Simulation summary

Q: What does r²SCAN give for Re3B (space group Cmcm)?
A: The lattice constant a is 2.897 Å, the b-axis lattice constant is 9.341 Å and the unit-cell parameter c is 7.279 Å.
In experiments on it, a = 2.89, b = 9.313, c = 7.258 Å (diffraction, on the paper's own axes).